DFT results

When Y2Au2ZnHg2 in P-1 (P-1 order with 75% unlike pairs) is calculated with HSE06 (remark: doubtful: it includes the strain energy of another functional's geometry), the ΔEf is -0.60 eV/atom.
When NiCoTi2Si2 in R3m is calculated with GGA-PBEsol, the DOS near EF (about ±0.2 eV) is 0.669 states/eV per atom, the Hill shear modulus is 44.44 GPa, the Young's modulus (Voigt–Reuss–Hill average) is 121.7 GPa, the c11 is 227.5 GPa, the c12 is 111.0 GPa and the c13 is 128.0 GPa.
When Ni4CuCo3 in Cm ((001) in-plane biaxial strain of +3%) is calculated with r²SCAN, the distance from cobalt to the furthest atom in its first coordination sphere is 2.572 Å and the out-of-plane strain ε⊥ for the (001) orientation is -1.888 %.
When niobium diboride in P6/mmm (lattice fixed to that of CrB2) is calculated with WC, the DOS near EF (about ±0.2 eV) is 0.227 states/eV per atom and the average band velocity magnitude at EF is 10.79 10⁵ m/s.
When CuLi7 in Cmmm (sheared by +4.5% between the [010] and [100] axes) is calculated with OFR2, the calculated VBM–CBM gap is 0.00 eV.
We ran HSE06 on Cs2GeCl5Br in I4mm (remark: doubtful) and found that its directional harmonic mean hole mass ⟨1/mh*⟩⁻¹ is 1.720 mₑ.
We ran HSE06 on Al6ScBP8 in P3m1 and found that its calculated smallest valence-to-conduction band gap at the same k-point is 1.493 eV.
We ran PET-MAD-S 1.6+D3(BJ) (machine-learned potential) on NaCd2InS4 in I-42m (on the lattice of AgCd2InS4) and found that its bulk modulus B is 61 GPa.
When Zn7Pt in Fm-3m is calculated with GGA-PBEsol, the DOS near EF (about ±0.2 eV) is 0.229 states/eV per atom.
We ran BEEF-vdW on BiKCl6 in R-3m and found that its calculated smallest valence-to-conduction band gap at the same k-point is 0.506 eV.
We ran r2SCAN+D3(BJ) on InGeTe3 in R-3 ((0001) in-plane biaxial strain of -1.5%) and found that its volume is 31.2 Å3/atom.
We ran HSE06 on stannite-type CdCu2GeTe4 and found that its volume is 28.9 Å3/atom.
When Sn4Au2PdCo in C2/m ((100) in-plane biaxial strain of -2.4%) is calculated with PBEsol+DMFT, the largest local d moment surviving at long times in the paramagnet is 0.305 Bohr magnetons, the instantaneous d-shell moment (maximum over sites) is 1.369 Bohr magnetons and the QP mass enhancement is 1.255.
When W3SnSe5Te3 in P3m1 is calculated with rVV10, the ΔEf is -0.03 eV/atom.
We ran GGA-PBEsol on IrNaS2 in P-3m1 (remark: without LO-TO splitting) and found that its highest-frequency Γ mode without LO–TO splitting is 344 cm⁻¹.
When CsAu (Pm-3m) at ambient pressure is measured, the volume is 38.71 Å³/atom (diffraction). We ran rSCAN on caesium auride in Pm-3m (pressure: 8 GPa) and found that its volume is 29.7 Å3/atom.